Q: What does PET-OMat-S (machine-learned potential) give for InGaZnO4 in R3m, rhombohedral (remark: without LO-TO splitting)?
A: The highest-frequency Γ mode without LO–TO splitting is 601 cm-1.

Task: estimate the GGA-PBEsol result for SrYPd4C4 in F222, orthorhombic.
Answer: volume 14.3 Å3/atom

Task: estimate the MACE-MPA-0 (machine-learned potential) result for Cu7MnAs4 in P-42m, tetragonal (pressure: 1 GPa).
Answer: volume 16.4 Å3/atom

Q: What does rev-vdW-DF2 give for Cs2BaSnBr2Cl4 in I4/mmm (on the lattice of Cs2PbSnBr2Cl4)?
A: The calculated VBM–CBM gap is 3.15 eV.

Q: What does PET-OMat-S (machine-learned potential) give for Mn3FeNi12 in P4/mmm?
A: The formation energy is -0.12 eV/atom.

Q: What does GGA-PBE give for ordered Sn1.5Ge0.5SiN4 in Pm, monoclinic?
A: The average electron effective mass is 0.23 m_e.

Q: What does r2SCAN+D3(BJ) give for K in Im-3m?
A: The volume is 74.1 Å3/atom.
Measurements on it find a volume of 72.23 Å³/atom (78 K, diffraction).

Q: What does HSE06@PBE give for Y2Se3 in R-3m, rhombohedral?
A: The calculated lowest direct bandgap is 3.044 eV.